Computed values

Crystal & Space group & System & Functional & Result & observed \\
\hline
Ni5GeAs2 & - & (001) film, about 11 Å thick (on the ordered crystal's own axes), with P for the outermost As & HSE12s+SOC & work function φ 5.51 eV & - \\
Sc3Zn2In & P4/mmm, No. 123 & point defect Mg_{In}, 25% Mg doping & HSE06 hybrid DFT & DOS near EF (about ±0.4 eV) 0.523 states/eV per atom & - \\
Cs2Se3 & Cmc21 & - & DFT (PBEsol) & average volume per atom 36.0 A^3/atom & volume 37.86 Å³/atom (diffraction) \\
Hf2Ti3VN6 & Pm, No. 6 & point defect B_{N} (next to 2 Hf, 2 Ti and 2 V), sublattice concentration 1/12 & r2SCAN meta-GGA & a 4.348 Å; b-axis lattice constant 4.383 Å; lattice parameter c 6.884 Å; average nearest-neighbor distance at the 6-coordinate dopant site 2.162 Å; ΔV_atom/V_atom 0.721 % & - \\